| compound | symmetry | system | observed | functional | volume [Å3/atom] |
|---|---|---|---|---|---|
| TiO2 | P3_121, trigonal | -0.5% uniaxial strain along [0001] | unstrained TiO2 (P42/mnm): volume = 10.39 Å³/atom (diffraction) | PET-MAD-S 1.6+D3(BJ) (machine-learned potential) | 20 |
| dhcp Co | - | - | Co (Fm-3m): volume = 11.13 Å³/atom (diffraction) | DFT (LDA) | 10 |
| Fe3Co3AsP2 | Pm | - | - | DFT-PBE | 11 |
| PdPt | Imma | - | - | MACE-MPA-0 (machine-learned potential) | 15 |
| HgZn3S4 | P3m1, trigonal | - | - | PET-OMat-S (machine-learned potential) | 22 |
| In2Al5BN8 | P3m1 | at 1.5 GPa | - | DFT-PBE | 11 |
| Zr5Al2C3 | R-3m, rhombohedral | -1.5% uniaxial strain along [11-20] | - | DFT-r2SCAN | 16 |
| Na2PtC2 | P-3m1, trigonal | - | - | DFT-PBEsol | 18 |
| Zn2SnGeO6 | R3, rhombohedral | - | - | DFT-PBE | 11 |
| WMo3O12 | Pm, monoclinic | -1.2% biaxial strain in the (001) plane | - | rVV10 | 13 |
| Ta2WAl9 | Fmmm, orthorhombic | - | - | DFT-PBEsol | 16 |
| Ag2InTaO5 | P4mm | at 5 GPa | - | PET-OMAD-S (machine-learned potential) | 14 |
| BaSrTi2O6 | Pmm2 | +1% biaxial strain in the (100) plane | - | PET-OMat-S+D3(BJ) (machine-learned potential) | 13 |
| WCrB8 | C2/m, monoclinic | -3% biaxial strain in the (100) plane | - | PET-OMat-S (machine-learned potential) | 8 |
| MoCo2Al | Fm-3m, cubic | -1.5% uniaxial strain along [001] | - | EAM (force field) | 14 |
| CuPt-ordered GaAlAs2 | R3m | +3% uniaxial strain along [0001] | - | DFT-PBE | 24 |
| WMoTe4 | P-6m2, hexagonal | at 4.5 GPa | - | r²SCAN+rVV10 | 24 |
| marcasite-type OsSb2 | - | - | volume = 21.26 Å³/atom (diffraction) | DFT-PBE | 22 |
| W4S3Se5 | P3m1, trigonal | -2% biaxial strain in the (0001) plane | - | PET-MAD-S 1.6+D3(BJ) (machine-learned potential) | 19 |
| NaAgCr3O7 | Fmmm, orthorhombic | - | - | PBE+U | 11 |
| Al3P2As | P3m1, trigonal | - | - | SCAN | 21 |
| Pb3SnTi2O9 | Cmmm, orthorhombic | - | - | LAK | 13 |
| Li2O | Fm-3m | - | volume = 8.18 Å³/atom (diffraction) | DFT-r2SCAN | 8 |
| h-ScN | P6_3/mmc, hexagonal | - | ScN (Fm-3m): volume = 10.94 Å³/atom (diffraction) | SevenNet-l3i5 (machine-learned potential) | 14 |
| AuSbSSe | R3m, rhombohedral | - | - | DFT-PBEsol | 28 |
| PtNi3GeSi3 | Pm, monoclinic | +1.2% biaxial strain in the (001) plane | - | DFT-PBE | 14 |
| B2 TiRu | - | +3% uniaxial strain along [001] | unstrained TiRu (Pm-3m): volume = 14.47 Å³/atom (diffraction) | SevenNet-l3i5 (machine-learned potential) | 15 |
| FeAl | Pm-3m, cubic | -0.8% biaxial strain in the (001) plane | unstrained FeAl (Pm-3m): volume = 12.32 Å³/atom (diffraction) | PET-OMat-S (machine-learned potential) | 12 |
| PbSi7C8 | P3m1, trigonal | -0.75% uniaxial strain along [0001] | - | PET-MAD-S 1.6 (machine-learned potential) | 11 |
| Zn6Bi3BrCl2 | P31m, trigonal | - | - | PBE+D3(BJ) | 29 |
| Sc4GeAlC2 | P-6m2, hexagonal | -1.5% uniaxial strain along [0001] | - | PET-OMat-S (machine-learned potential) | 17 |
| Nb5Mn5Si6 | P31m, trigonal | at 4 GPa | - | PET-OMat-S (machine-learned potential) | 14 |